VInO₃ (No. 194), using the VGaO₃ cell parameters / DFT-HSE06 / net moment 0.40 μB per atom
TiMnO₄ (No. 14), +1% (001) biaxial strain / DFT-r2SCAN / net moment 0.00 μB per atom
Cs₂NaMnH₆ (No. 164), -3% (0001) biaxial strain / B1WC / net moment 0.20 μB per atom
CdFeIr2 (Fm-3m) / DFT-PBEsol / net moment 1.06 μB per atom
MnFe₃Ga₄ (No. 123) / DFT-r2SCAN / net moment 1.10 μB per atom
MnRh₂WO₈ (No. 65) / revTPSS / net moment 0.26 μB per atom
FeCo₂Ni (No. 119) / DFT-PBEsol / net moment 1.58 μB per atom
Mn₅Fe₆Si (No. 71) / BEEF-vdW / net moment 1.43 μB per atom
CrInTe₄ (No. 10), uniaxial strain ε = -3% along [010] / DFT-r2SCAN / net moment 0.00 μB per atom
Fe₆CN₂ (No. 162), under 20 GPa / OFR2 / net moment 0.84 μB per atom
Ta₂MnCuPt₁₂ (No. 139), +0.5% (001) biaxial strain / DFT-r2SCAN / net moment 0.31 μB per atom
NiVO₃ (No. 148) / DFT-PBEsol / net moment 0.20 μB per atom
PuRuB₄ (No. 65), uniaxial strain ε = +1% along [010] / DFT-PBEsol (remark: not the ground state) / net moment 0.75 μB per atom
Sr₂La₂NiW₂O₁₂ (No. 166), under 20 GPa / DFT-HSE06 / net moment 0.11 μB per atom [measured: Sr2La2NiW2O12 (R-3) at ambient pressure: saturation moment per atom = 0.1016 μB (powder, 2 K, SQUID saturation magnetization)]
TiCoNiAl (No. 216) / HISS (remark: doubtful) / net moment 0.50 μB per atom
MoPtCo (P21/m) / HSEsol / net moment 0.52 μB per atom